Simulation summary

- Mo2O10TiV (No. 75), point defect Nb_Mo, 1 out of 4: HSE06 hybrid DFT (remark: doubtful) calculated widest gap near the Fermi level 1.341 eV, calculated gap between filled and empty levels 1.341 eV
- delafossite CuGaO2 (No. 166), point defect Mn_Cu, 7.69% Mn doping: r²SCAN+rVV10 calculated widest gap near the Fermi level 0.778 eV, calculated gap between filled and empty levels 0.000 eV; vs measured: undoped CuGaO2 (R-3m): band gap = 2.55 eV (powder, optical absorption)